Q: What does DFT-LDA give for CdZn5S5O (#156)?
A: The bulk modulus B0 is 86 GPa.

Task: estimate the PET-MAD-S 1.6 (machine-learned potential) result for AuCu5Sn6 (#164).
Answer: bulk modulus B0 84 GPa

Q: What does PET-OMat-S (machine-learned potential) give for InGaAsBi (#160)?
A: The bulk modulus B0 is 41 GPa.

Q: What does MACE-MPA-0+D3(BJ) (machine-learned potential) give for InGa2Al2Sb5 (#160)?
A: The bulk modulus B0 is 53 GPa.

Q: What does PBE+D3(BJ) give for SnPtS2Se2 (#12)?
A: The bulk modulus B0 is 38 GPa.

Q: What does MACE-MPA-0+D3(BJ) (machine-learned potential) give for ZnSnO3 (#12)?
A: The bulk modulus B0 is 128 GPa.

Task: estimate the r2SCAN meta-GGA result for ZrGeO4 (#65).
Answer: bulk modulus B0 230 GPa
Experimentally, ZrGeO4 (I41/a) has a bulk modulus of 238 GPa (high-pressure angle-dispersive powder X-ray diffraction).

Task: estimate the GGA-PBE result for ordered Si0.25Ge0.75C (#221).
Answer: bulk modulus B0 181 GPa

Q: What does MACE-MPA-0 (machine-learned potential) give for Li2Ag (#160)?
A: The bulk modulus B0 is 30 GPa.

Task: estimate the PET-MAD-S 1.6 (machine-learned potential) result for Y2PtPdBi2 (R3m).
Answer: bulk modulus B0 91 GPa

Task: estimate the GGA-PBE result for CdMgZn2Se4 (P-42m).
Answer: bulk modulus B0 51 GPa

Q: What does rigid-ion Morse (force field) give for cubic BaSnO3 (Pm-3m)?
A: The bulk modulus B0 is 154 GPa.
As measured, it has a bulk modulus of 145.8 GPa (polycrystal, 95% dense, ultrasonic pulse-echo).

Task: estimate the PET-OMat-S (machine-learned potential) result for Y2Al3InN6 (#12).
Answer: bulk modulus B0 184 GPa

Q: What does MACE-MPA-0 (machine-learned potential) give for Re2WO9 (#164)?
A: The bulk modulus B0 is 215 GPa.

Q: What does DFT-LDA give for zinc blende CuBr?
A: The bulk modulus B0 is 61 GPa.
Measurements on it find a bulk modulus of 36.6 GPa (powder, high-pressure neutron diffraction).

Task: estimate the PET-OMAD-S (machine-learned potential) result for TiNb2TaAl8 (#8).
Answer: bulk modulus B0 124 GPa

Q: What does GGA-PBE give for ScInAl2O6 (#146)?
A: The bulk modulus B0 is 174 GPa.

Task: estimate the MACE-MPA-0 (machine-learned potential) result for InAlS3 (R3c).
Answer: bulk modulus B0 81 GPa

Task: estimate the r2SCAN+D3(BJ) result for fcc Ca.
Answer: bulk modulus B0 19 GPa
In experiments on it, the bulk modulus is 17 GPa (fcc).

Q: What does MACE-MPA-0 (machine-learned potential) give for Ge4SnSiN8 (#6)?
A: The bulk modulus B0 is 154 GPa.

Q: What does PET-OMat-S+D3(BJ) (machine-learned potential) give for Bi7SbTe12 (R3m)?
A: The bulk modulus B0 is 39 GPa.

Task: estimate the SevenNet-0 (machine-learned potential) result for Ga4YInAl4N10 (#6).
Answer: bulk modulus B0 198 GPa

Task: estimate the GGA-PBEsol result for ordered Sn0.5Ge0.5 (#186).
Answer: bulk modulus B0 53 GPa

Q: What does PET-OMat-S (machine-learned potential) give for NaAgP4Bi2Se12 (#1)?
A: The bulk modulus B0 is 16 GPa.